Crystal  Symmetry  Method  Remark  ΔHf [eV/atom]  lab value
Au3In4Sn2  I-4m2  PET-OMat-S (machine-learned potential)  -  -0.21  -
Ti3Rh3Pt3Cu2Pd  P-1  PET-OMat-S (machine-learned potential)  -  -0.69  -
Bi6Se2S4Te3  Cm  r2SCAN+D3(BJ)  -  -0.40  -
Rh5InAl4  P4/mmm  optB86b-vdW  doubtful: it includes the strain energy of another functional's geometry  -0.93  -
arsenic dioxide  Pnma  r2SCAN+D3(BJ)  -  -1.29  As2O4 (phase not stated): formation enthalpy = -800.1 kJ/mol (298 K)
CoPtNi5  R3m  OFR2  doubtful: it includes the strain energy of another functional's geometry  0.05  -
Ti4Ir4Si3Ge  Pm  r2SCAN  -  -1.00  -
Mn2Fe4MgZnN2  I4/mmm  r2SCAN+rVV10  -  -0.17  -
Ag2HgGeSSe3  Cm  MS-B86bl  doubtful: it includes the strain energy of another functional's geometry  -0.14  -
BiSbS4  Cm  r2SCAN+D3(BJ)  -  -0.37  -
Ga2AlPAs2  Imm2  HSE06  -  -0.54  -
corundum-type indium sulphide  -  HSE06  -  -0.65  In2S3 (I41/amd): formation enthalpy = -360 kJ/mol (298 K, thermochemical tables)
Hf5TiMo2N8  P2/m  PBEsol  -  -1.56  -
TiAu3Zn3  R-3  r2SCAN  doubtful  -0.24  -
Ti10BC5Si4  P2/m  LDA  doubtful: it includes the strain energy of another functional's geometry  -0.85  -
HfTi4C2N3  I4mm  r2SCAN  -  -1.59  -